{"compound": "ordered Si₀.₅Sn₀.₅", "space_group": "Imm2", "method": "PBE0", "calculated band gap [eV]": 0.93}
{"compound": "V2WMoS8", "space_group": "Pmm2", "system": "+1.5% biaxial strain in the (010) plane, other dimensions held", "method": "r2SCAN+rVV10", "calculated band gap [eV]": 0.00}
{"compound": "ordered Hf₀.₅Zr₀.₅N", "space_group": "P-6m2", "method": "DFT-PBEsol", "volume [Å³/atom]": 11.9}
{"compound": "NiAs2", "space_group": "Fm-3m", "system": "+0.5% uniaxial strain along [110]", "method": "DFT-PBEsol", "volume [Å³/atom]": 16.1, "measured": "unstrained NiAs2 (Pnnm): volume 16.29 Å³/atom (diffraction)"}
{"compound": "BaSrZrPbO₆", "space_group": "Pmmm", "method": "DFT-PBE", "remark": "doubtful: it includes the strain energy of another functional's geometry", "formation energy [eV/atom]": -2.44}
{"compound": "RuNiCu2", "space_group": "Cm", "system": "+1% biaxial strain in the (100) plane", "method": "PET-OMat-S (machine-learned potential)", "energy relative to the unstrained cell [meV/atom]": 2.592, "mean in-plane stress, positive in tension [GPa]": 3.282}
{"compound": "ordered Ge₀.₂Si₀.₈C", "space_group": "I-4m2", "method": "DFT-PBEsol", "volume [Å³/atom]": 10.6}
{"compound": "InGaY₂N₄", "space_group": "Pm", "method": "DFT (r2SCAN)", "density [g/cm³]": 5.503, "mean distance to the nearest neighbour [Å]": 2.087, "lattice constant a [Å]": 5.504, "lattice constant b [Å]": 3.635, "lattice constant c [Å]": 6.311, "β of the conventional cell [°]": 90.02}
{"compound": "L12 Pd₃Fe", "system": "+1.2% biaxial strain in the (001) plane", "method": "PET-OMat-S (machine-learned potential)", "energy relative to the unstrained cell [meV/atom]": 2.214, "mean in-plane stress, positive in tension [GPa]": 1.962}
{"compound": "Sr2HfZrO6", "space_group": "Amm2", "method": "MACE-MPA-0 (machine-learned potential)", "lowest optical phonon at the zone centre (negative if imaginary) [cm⁻¹]": 18.76}
{"compound": "titanium monosilicide", "space_group": "Cmmm", "system": "-1% uniaxial strain along [010]", "method": "DFT-PBEsol", "remark": "without LO-TO splitting", "highest zone-center phonon frequency [cm-1]": 369}
{"compound": "Na₂H₂OS", "space_group": "Pm", "method": "HSE06@PBE", "calculated band gap [eV]": 4.14}
{"compound": "copper tantalum telluride", "space_group": "P-43m", "method": "DFT-PBE", "Poisson's ratio (Hill average)": 0.222, "longitudinal speed of sound in a polycrystal [km/s]": 2.875, "transverse speed of sound in a polycrystal [km/s]": 1.718, "elastic Debye temperature [K]": 188.4}
{"compound": "gold", "space_group": "I4/mmm", "method": "DFT (LDA)", "elastic constant C44 [GPa]": 45.61}
{"compound": "ordered Sn₀.₅Ge₀.₅", "space_group": "Pmma", "method": "rSCAN", "density of states within about 0.4 eV of the Fermi level [states/eV per atom]": 0.089}
{"compound": "Ge₅Si₇", "space_group": "P3m1", "method": "GFN1-xTB (tight binding)", "volume [Å³/atom]": 22.9}
{"compound": "Ti₂Nb₂VN₅", "space_group": "I4mm", "system": "+1% biaxial strain in the (100) plane", "method": "BLYP", "density of states within about 0.2 eV of the Fermi level [states/eV per atom]": 0.580, "mean in-plane stress, positive in tension [GPa]": 4.152}
{"compound": "Ti₃SiC₄", "space_group": "P-43m", "method": "DFT-PBE", "formation energy [eV/atom]": -0.11}
{"compound": "SSeI4", "space_group": "Cmmm", "system": "at 0.5 GPa", "method": "PBE0@PBE", "calculated band gap [eV]": 2.00}
{"compound": "yttrium nitride", "space_group": "P4/nmm", "method": "WC", "formation energy [eV/atom]": -1.60, "measured": "YN (fcc, Fm-3m): formation enthalpy -71.5 kcal/mol (298 K)"}
{"compound": "Ti₃Mo₃Si₄", "space_group": "Amm2", "system": "on the lattice of Ti3Mo3Ga4", "method": "DFT-PBEsol", "calculated band gap [eV]": 0.00}
{"compound": "Tl₅Cl₉", "space_group": "R-3c", "system": "at 6 GPa", "method": "HSE06@PBE", "calculated smallest direct gap [eV]": 2.559}
{"compound": "wurtzite GaN", "space_group": "P63mc", "system": "-3% biaxial strain in the (11-20) plane", "method": "GW (G₀W₀@PBE)", "calculated smallest direct gap [eV]": 2.954, "measured": "unstrained GaN (wurtzite, P63mc): band gap 3.44 eV (300 K)"}
{"compound": "Ge2COS", "space_group": "Cc", "system": "+1.5% biaxial strain in the (001) plane", "method": "MS2", "hole mass (harmonic mean over directions) [m_e]": 1.570}